CoNiGe2 [Pmc21], (010) surface, 5.9 Å film by DFT-r2SCAN => calculated bandgap 0.00 eV
(010) O4SiSn surface [No. 65], 12.9 Å film by DFT-PBE => calculated bandgap 1.55 eV
Ca2HfO6Zr [No. 225] by DFT-r2SCAN => calculated bandgap 4.03 eV
anatase-type ZrO2 [I41/amd], (001) surface, 13.5 Å film by DFT (LDA) => calculated bandgap 2.91 eV [measured: bulk ZrO2 (phase not stated): band gap = 5.8 eV (indirect)]
MnFe2 [P-3m1], (0001) surface, 4.8 Å film by DFT-PBEsol => calculated bandgap 0.00 eV
hexagonal LiO [P63/mmc], (11-20) surface, 7.9 Å film by DFT (LDA) => calculated bandgap 1.75 eV [measured: bulk LiO (P63/mmc): optical gap = 3.0 eV (powder, 295 K, UV/Vis diffuse reflectance)]
In2SeTe [No. 160], isolated sheet, 2 layers by HSE06@PBE => calculated bandgap 1.33 eV
C2PTa [No. 156], isolated sheet, 1 layer by DFT (LDA) => calculated bandgap 0.00 eV
Al2AsP [No. 160] by PBE0@PBE => calculated bandgap 2.69 eV
nickel(II) telluride (NiTe) [No. 166], isolated sheet, 3 layers by LDA (VWN) => calculated bandgap 0.00 eV
CsO4Te [No. 141] by DFT-r2SCAN => calculated bandgap 0.00 eV
MoS8Ta2W, isolated sheet by WC => calculated bandgap 0.00 eV
SnGe3 [C2/m] by DFT-PBE => calculated bandgap 0.00 eV
rock-salt sodium hydride by DFT-PBE => calculated bandgap 3.76 eV
AlB2GaN4 [No. 156] by PBE0@PBE => calculated bandgap 5.58 eV
Al4InP5 [No. 160] by DFT-r2SCAN => calculated bandgap 1.41 eV